{"compound": "CaGeN", "space_group": "P4/nmm", "method": "GGA-PBEsol", "atomic volume [Å^3/atom]": 15.6}
{"compound": "TiTaMo2O6", "space_group": "R3", "method": "r²SCAN", "atomic volume [Å^3/atom]": 10.8}
{"compound": "TiRh2Ge2", "space_group": "I4/mmm", "system": "biaxial ε∥ = +3%, (001) plane", "method": "r²SCAN", "atomic volume [Å^3/atom]": 16.4}
{"compound": "AgAlS2", "space_group": "P-4m2", "system": "P = 0.5 GPa", "expt.": "AgAlS2 (P3m1) at ambient pressure: volume 18.14 Å³/atom (diffraction)", "method": "r2SCAN+D3(BJ)-ATM", "atomic volume [Å^3/atom]": 20.8}
{"compound": "InGa2AlSb4", "space_group": "P-42m", "method": "HSE", "atomic volume [Å^3/atom]": 30.5}
{"compound": "Os2O5", "space_group": "C2/m", "method": "TM", "atomic volume [Å^3/atom]": 13.0}
{"compound": "MgIn2Te4", "space_group": "I4/m", "method": "GGA-PBEsol", "atomic volume [Å^3/atom]": 33.8}
{"compound": "Ba2ZrSnO6", "space_group": "Fm-3m", "system": "at 2 GPa", "method": "GGA-PBEsol", "atomic volume [Å^3/atom]": 14.2}